First-principles data

r2SCAN+rVV10 run on La3Te4 (I-43d) finished: average volume per atom = 32.2 Å³/atom; vs experiment: volume = 31.88 Å³/atom (diffraction)
DFT (r2SCAN) run on Nb36BeSr5O96 (Pm) finished: average volume per atom = 13.0 Å³/atom
DFT (r2SCAN) run on Th3Sn2N2 (C2/m) finished: average volume per atom = 25.0 Å³/atom
r2SCAN+rVV10 run on In15AuAg16Te24Se8 (P1) finished: average volume per atom = 31.7 Å³/atom
r2SCAN+rVV10 run on ZnAg2GeTeS3 (Cm) finished: average volume per atom = 23.0 Å³/atom
DFT (r2SCAN) run on Hf4TiN5 (R-3m) finished: average volume per atom = 11.2 Å³/atom
r2SCAN+rVV10 run on RbRh2Sb2 (I4/mmm) finished: average volume per atom = 25.8 Å³/atom
r2SCAN+rVV10 run on AgYTe2 (P3m1) finished: average volume per atom = 31.3 Å³/atom
DFT (r2SCAN) run on Ga24PtB7N32 (P1) finished: average volume per atom = 10.3 Å³/atom
r2SCAN+rVV10 run on Au3RbSe2 (P-3m1) finished: average volume per atom = 27.8 Å³/atom; vs experiment: volume = 28.17 Å³/atom (diffraction)
r2SCAN+rVV10 run on Pr3AsS5Cl2 (Cc) finished: average volume per atom = 24.2 Å³/atom
r2SCAN+rVV10 run on BiAgOTe (P4/nmm) finished: average volume per atom = 20.9 Å³/atom
r2SCANh run on TiSi26C27 (F-43m) finished: average volume per atom = 10.4 Å³/atom
DFT (r2SCAN) run on AlCuCr (P4/nmm) finished: average volume per atom = 12.8 Å³/atom
DFT (r2SCAN) run on BiMg3Sb (P3m1) finished: average volume per atom = 27.0 Å³/atom
DFT (r2SCAN) run on MoNb2O8 (P1) finished: average volume per atom = 14.1 Å³/atom
r2SCAN+rVV10 run on 312 MAX phase SnTi3C2 finished: average volume per atom = 13.2 Å³/atom
DFT (r2SCAN) run on CdW31 (Fm-3m) finished: average volume per atom = 16.0 Å³/atom
optB86b-vdW run on silicon monoselenide (Cmc2_1) finished: average volume per atom = 24.3 Å³/atom
DFT (r2SCAN) run on L12 Ir3Ti (Pm-3m) finished: average volume per atom = 14.3 Å³/atom; vs experiment: volume = 14.36 Å³/atom (diffraction)
r2SCAN+rVV10 run on orthorhombic VPrO3 finished: average volume per atom = 11.8 Å³/atom; vs experiment: VPrO3 (Pm-3m): volume = 11.77 Å³/atom (diffraction)
r2SCAN+rVV10 run on Sn15CrTe16 (Im-3m) finished: average volume per atom = 31.1 Å³/atom
DFT (r2SCAN) run on Al8Fe5 (I-43m) finished: average volume per atom = 13.2 Å³/atom
DFT (r2SCAN) run on ZnZrN2 (Pna21) finished: average volume per atom = 13.6 Å³/atom